At the HSE06 level, Sc2Pd2Ag (space group P4/mbm) (remark: doubtful: it includes the strain energy of another functional's geometry) shows an energy of formation of -0.8 eV/atom.

According to mBEEF, the (100) surface of CdZn4Se4Te (space group I-4m2) (6.2 Å film) has an ionization energy of 5.7 eV.

At the PBEsol level, Pt substituting for Ni in Sc2MnNi2 (space group C2/m) (on 1 of 12 sublattice sites) shows a lattice constant a of 6.436 Å, a lattice constant b of 7.659 Å, a lattice constant c of 4.034 Å, a mean distance from the doped site to its 10 nearest neighbours of 2.689 Å and a change in volume per atom of 1.518 %.

According to MACE-MPA-0+D3(BJ) (machine-learned potential), a neutral interstitial O atom in Cs2ZnS2 (space group Ibam) (30-atom supercell, referenced to the pure elements) has a defect formation energy of -1.3 eV.

At the rVV10 level, a neutral Sn-on-S antisite (site 1 of 3) in Sn3GeS3Se5 (space group P3m1) (48-atom cell) shows a calculated gap between filled and empty levels of 0.000 eV.

At the HSE06 level, Ba5P4 (space group Cmce) shows a lattice constant a of 16.61 Å, a lattice constant b of 8.375 Å, a lattice constant c of 8.460 Å, a density of 4.575 g/cm³, a mean distance to the nearest neighbour of 3.012 Å and a shortest distance between two atoms of 2.289 Å. Experimentally, it has a = 16.521, b = 8.342, c = 8.422 Å (on the paper's own axes).

According to r²SCAN, a neutral vacancy on the As sublattice (site 2 of 2) in ordered Ga0.5Al0.5As0.75Sb0.25 (space group Cmm2) (simulation box of 32 atoms) has a mean outward shift of the defect site's first shell of neighbours of -0.291 Å and a largest shift of a host atom of 0.542 Å.

At the r2SCAN+SOC level, Ag4CuAuN2Te8 (space group P-4) (remark: doubtful: the cell and its end members may not have kept one structure) shows an energy of mixing from Ag2CuNTe4 and Ag2AuNTe4 in the P-421m structure of 0.520 meV/atom.

According to LDA, a neutral In antisite on the La site (next to 2 In and 10 La) in La7In (space group Fm-3m) (La-rich environment, 32 atoms per supercell) (remark: doubtful: it includes the strain energy of another functional's geometry) has a defect formation energy of 0.8 eV.

According to r²SCAN, S substituting for C in CV2 (space group P-3m1) (on 1 of 9 sublattice sites) has a density of states within about 0.4 eV of the Fermi level of 0.563 states/eV per atom.

At the PBEsol level, In substituting for Mo (site 3 of 3) in Mo7CrN8 (space group P3m1) (on 1 of 14 sublattice sites) shows a density of states within about 0.4 eV of the Fermi level of 0.467 states/eV per atom, a spin polarisation near the Fermi level of -4.34 %, a net spin moment of the cell of 0.879 μB and a largest spin moment on one atom of 0.669 μB.

At the r2SCAN+rVV10 level, Pb substituting for Ga (next to 8 Ga and 4 Mn) in Mn2Ga3 (space group P4/m) (on 1 of 18 sublattice sites) shows a density of states within about 0.4 eV of the Fermi level of 0.470 states/eV per atom, a spin polarisation near the Fermi level of -12.79 %, a net spin moment of the cell of 39.22 μB and a largest spin moment on one atom of 3.591 μB.

At the HSE06 level, a neutral Sn antisite on the Ge site (site 5 of 5) in SnGe11 (space group C222) (simulation box of 24 atoms) shows a density of states within about 0.4 eV of the Fermi level of 0.014 states/eV per atom.

According to PET-OMat-S+D3(BJ) (machine-learned potential), a (100)-oriented surface of orthorhombic silver indium diselenide (thickness t = 7.3 Å) has a surface energy of 0.4 J/m2.

At the rVV10 level, a sheet of SnGeIn4Te8 (space group C2/m) (1 layer) shows a cleavage energy of 0.4 J/m2.

According to PBEsol, a (010)-oriented surface of Mg2Au3Cu (space group Cmmm) (thickness t = 20.2 Å) has a surface energy of 1.1 J/m2.

At the PBEsol level, Ba2InTe4 (space group P21/m) shows an energy of formation of -1.1 eV/atom.

At the r²SCAN level, a (100)-oriented surface of Ga3N2P (space group Imm2) (thickness t = 10.2 Å) shows a surface energy of 1.0 J/m2.

At the HSE06 level, Ca2ScPd3 (space group P4/mmm) (remark: doubtful: it includes the strain energy of another functional's geometry) shows an energy of formation of -0.9 eV/atom.

At the revTPSS level, Ti2IrCo2PtAl2 (space group P-4m2) (remark: doubtful: it includes the strain energy of another functional's geometry) shows an energy of formation of -0.8 eV/atom.

According to r²SCAN, Mn substituting for Fe in Ru2FeAl (space group R-3m) (on 1 of 8 sublattice sites) (remark: doubtful: it includes the strain energy of another functional's geometry) has a substitution energy of -0.4 eV.

At the BEEF-vdW level, NbCu2 (space group P63/mmc) (remark: doubtful: it includes the strain energy of another functional's geometry) shows an energy of formation of 0.1 eV/atom.

At the LDA level, a neutral In antisite on the Ga site (site 1 of 3) in InGa3Al3As7 (space group R3m) (42-atom supercell, referenced to the pure elements) (remark: doubtful: it includes the strain energy of another functional's geometry) shows a defect formation energy of 0.2 eV.

According to r²SCAN, Co5Ni3B4 (space group Amm2) has a density of states within about 0.4 eV of the Fermi level of 0.657 states/eV per atom, a spin polarisation near the Fermi level of -51.33 % and a largest spin moment on one atom of 1.509 μB.

According to PBEsol, Ga substituting for B in BaIr2BP (space group I4mm) (on 1 of 5 sublattice sites) has a substitution energy of -0.2 eV.

According to BLYP, Cr3Al (space group Pm-3n) has a density of states within about 0.4 eV of the Fermi level of 0.681 states/eV per atom.

According to r²SCAN, the (11-20) surface of BaZrP2 (space group R-3m) (7.8 Å film) has an ionization energy of 3.4 eV.

At the PBEsol+SOC level, MgFe6P4 (space group P-6m2) shows a density of states within about 0.4 eV of the Fermi level of 1.044 states/eV per atom.

At the MVS level, a neutral vacancy on the Si sublattice (next to 4 C) in Si4C3Sn (space group R3m) (simulation box of 32 atoms) shows a density of states within about 0.4 eV of the Fermi level of 0.193 states/eV per atom.

According to optPBE-vdW, Pt substituting for Ni in ilmenite NiTiO3 (space group R-3) (1 in 8) (remark: not the ground state; doubtful: it includes the strain energy of another functional's geometry) has a substitution energy of 2.9 eV.

At the r2SCAN+SOC level, Nb substituting for Ta in LaTa4O12 (space group Im-3m) (on 1 of 8 sublattice sites) shows a substitution energy of 0.8 eV.

According to PBEsol, FeNiCu2 (space group P4mm) has a density of states within about 0.2 eV of the Fermi level of 0.687 states/eV per atom, a mean Fermi velocity of 3.937 10⁵ m/s, a spin polarisation near the Fermi level of -41.71 % and a largest spin moment on one atom of 2.504 μB.